DFT results

| Formula | Space group | Case | observed | Functional | Remark | Result |
|---|---|---|---|---|---|---|
| Ga2InP3 | I-4m2 | - | - | PET-OMAD-S (machine-learned potential) | - | E_form -0.32 eV/atom |
| delafossite CuGaO2 | R-3m | at 20 GPa | CuGaO2 (rhombohedral delafossite, R-3m) at ambient pressure: highest zone-centre phonon = 729 cm⁻¹ (Raman spectroscopy) | PET-OMAD-S (machine-learned potential) | without LO-TO splitting | highest optical phonon frequency at Γ 788 cm-1 |
| rock-salt HNa | - | - | volume = 14.53 Å³/atom (diffraction) | DFT-PBE | - | cell volume per atom 14.1 Å³ per atom |
| NbRuSi | F-43m | - | - | DFT (LDA) | - | elastic constant C44 69.34 GPa; VRH Poisson's ratio 0.373; polycrystalline P-wave velocity 6.151 km/s; transverse sound velocity vt of the polycrystalline aggregate 2.768 km/s; ΘD (elastic) 365.6 K |